Simulation summary

Crystal	Space group	Case	Method	Remark	Result	lab value
TiSnF8	Cmmm	-	PBE+D3(BJ)	-	volume per atom 13 Å³ per atom	-
cubic Sr₂TiSnO₆	Fm-3m	-	GW (G₀W₀@PBE)	-	theoretical E_g 5.1 eV	-
orthorhombic MgSiP₂O₈	Amm2	neutral vacant P site (Va_{P}) (site 2 of 2), relative to the pure elements, supercell of 24 atoms	PBEsol+D3	doubtful: it includes the strain energy of another functional's geometry	formation energy 12.4 eV	-
Sc4AlN5	Immm	(010) surface, 4.4 Å film	DFT-PBEsol	-	electron affinity χ 2.9 eV	-
trigonal InGaPSb(11-20) surface	P3m1	slab thickness = 8.5 Å	DFT-PBE	-	electron affinity χ 3.9 eV	-
cubic ZnCd₃O₄	P-43m	Mg substitutional on Zn (Mg_{Zn}), 1-in-4 replacement	DFT-HSE06	-	theoretical max. energy gap near E_F 1.352 eV; theoretical ε(lowest unoccupied) − ε(highest occupied) 1.352 eV	undoped ZnCd3O4 (alloy, Fm-3m): optical gap 2.8 eV
trigonal Ta₂Mo₂CN₃	P3m1	-	SCAN	-	electronic density of states near the Fermi level (within about 0.4 eV) 0.355 states/eV per atom	-
rocksalt ScS	-	-	DFT (LDA)	doubtful: it includes the strain energy of another functional's geometry	formation enthalpy -2.1 eV/atom	formation enthalpy -413 kJ/mol, or -2.14 eV/atom (powder, 298 K, mass-loss Knudsen effusion)
orthorhombic BaSrCuO₃	Imm2	-	SevenNet-l3i5 (machine-learned potential)	-	compression modulus 88 GPa	-
KO3Br	R3m	(11-20) surface, 8.9 Å film	DFT-PBEsol	-	ionization energy 6.6 eV	-
rhombohedral Ge₃Si	R3m	Sb substitutional on Ge (Sb_{Ge}) (next to 1 Ge and 3 Si), 1-in-21 replacement	DFT-PBEsol	doubtful	ΔE_sub 0.9 eV	-
Sc2AlN3	I4/mmm	-	DFT-PBE	-	theoretical E_g 0.3 eV	-